First-principles data

Ti4IrAu [#123], (110) facet, slab thickness = 4.3 Å by HSEsol => calculated bandgap 0.00 eV
WSnS2Se2 [Cm], sheet, 2 layers by HSE06 hybrid DFT => calculated bandgap 0.00 eV
ZrPd2Al5, (100)-oriented film, ~10 Å thick, indexed on the ordered crystal's axes by HISS => calculated bandgap 0.00 eV
SnSSe [#10], atomically thin sheet, 1 monolayer by HSE06+D3 => calculated bandgap 1.81 eV [measured: SnSSe (alloy, P-3m1): band gap = 1.59 eV (nanostructure, diffuse reflectance)]
Cs2Li3At5 [C2/m], (010) surface, 7.2 Å film by HSE06 hybrid DFT => calculated bandgap 3.63 eV
Ru4GeSi3 [P4/mmm], (110) surface, 6.2 Å film by r2SCAN meta-GGA => calculated bandgap 0.00 eV
Rb4HClBr2 [P2/m] by r2SCANh => calculated bandgap 4.55 eV
VSn2, (0001)-oriented film, thickness: approx. 7 Å by HSE06 hybrid DFT => calculated bandgap 0.00 eV
ordered W1.5Mo1.5Al [#155], (10-10) facet, slab thickness = 8.1 Å by HISS => calculated bandgap 0.00 eV
ScCuSSe [C2/m], (100) surface, 18.6 Å film by HISS => calculated bandgap 2.14 eV
GaAlBAs3 [#44] by TPSSh => calculated bandgap 1.28 eV
HfAl2Ga [F222] by HSE06 hybrid DFT => calculated bandgap 0.00 eV